compound  symmetry  system  experiment  method  computed electronic band gap [eV]
tetragonal Ba1 O4 Pb2 Sr1  P4/mmm, tetragonal  -  -  DFT-LDA  0.29
Ge5S3Te2  C2/m  -  -  HISS+SOC  0.60
monoclinic Cd1 Cl2 O2 Sn2  C2/m, monoclinic  -  -  mBJ  2.79
trigonal Se3 Sn4 Te5  P3m1, trigonal  -  -  HSE06+D3(BJ)  0.00
CrB-type ScSi  Cmcm, orthorhombic  -  band gap 0 eV (metallic, no gap)  GAM  0.00
r-BN  -  +3% strain along [112̄0], no Poisson relaxation  unstrained BN (3-layer polytype, R3m): optical gap 5.95 eV (8 K, micro-photoluminescence)  hybrid DFT (HSE06)  5.20
SiSeS  P2/m  -  -  HSE12s  1.23
triclinic Br1 Cl1 I4  P1, triclinic  -  -  DD-r2SCANH  2.61